Calculated properties

According to LDA, gallium nitride (GaN) (P6$_3$/mmc) has a V/N of 15.0 Å³ per atom. Experimentally, GaN (P63mc) has a volume of 11.52 Å³/atom (diffraction).

According to MEAM (force field), PdNi (R$\bar{3}$m) ((0001) in-plane biaxial strain of -0.75%) has a V/N of 13.1 Å³ per atom.

At the MACE-MPA-0 (machine-learned potential) level, CoNiAl$_2$ (Cmcm) ((001) in-plane biaxial strain of -1%) shows a V/N of 11.7 Å³ per atom.

According to rigid-ion Morse (force field), SnSi2O6 (C2) (+1.2% biaxial strain in the (100) plane) (remark: doubtful: it relaxed to a cell whose proportions differ from the given one's by over 8%) has a V/N of 15.1 Å³ per atom.

According to r²SCAN, ordered ScIn$_{0.5}$Ga$_{0.5}$O$_3$ (R3) ((0001) in-plane biaxial strain of +1.5%) has a V/N of 11.7 Å³ per atom.

At the PBE+D3(BJ) level, CsAgO (I4/mmm) (pressure: 2 GPa) shows a V/N of 25.0 Å³ per atom. Experiment gives CsAgO (I4/mmm) at ambient pressure a volume of 26.96 Å³/atom (diffraction).

At the GGA-PBE level, MnCd$_2$Zn$_3$O$_6$ (P3m1) shows a V/N of 14.0 Å³ per atom.

At the CHGNet 0.3.0 (machine-learned potential) level, artroeite (H$_2$PbAlO$_2$F$_3$) ((001) in-plane biaxial strain of +1.2%) shows a V/N of 11.6 Å³ per atom. In the lab, unstrained H2PbAlO2F3 (P-1) shows a volume of 11.03 Å³/atom (diffraction).

At the LDA level, Ti3NbC4 (P-43m) shows a V/N of 12.8 Å³ per atom.

At the rigid-ion Morse (force field) level, BaSrTi2O6 (Cm) (-1% uniaxial strain along [010]) (remark: doubtful) shows a V/N of 12.4 Å³ per atom.

According to GGA-PBEsol, ordered BaHf$_{0.25}$Zr$_{0.25}$Ti$_{0.5}$O$_3$ (I4/mmm) has a V/N of 13.6 Å³ per atom.

At the r²SCAN level, ordered Cd$_{0.25}$Zn$_{0.75}$S$_{0.75}$Se$_{0.25}$ (Cm) shows a V/N of 21.7 Å³ per atom.

At the PET-OMat-S (machine-learned potential) level, MnFe2Pd3Ni6 (Pmm2) (+0.8% biaxial strain in the (001) plane) shows a V/N of 12.5 Å³ per atom.

At the PET-MAD-S 1.6 (machine-learned potential) level, Ta3Al3C5 (P63/mmc) shows a V/N of 11.2 Å³ per atom.

At the LDA level, BeAl (P$\bar{6}$m2) (pressure: 4 GPa) shows a V/N of 11.8 Å³ per atom.

According to MACE-MPA-0 (machine-learned potential), ordered In$_{0.5}$Ga$_{0.5}$As$_{0.5}$Sb$_{0.5}$ (R3m) has a V/N of 30.2 Å³ per atom.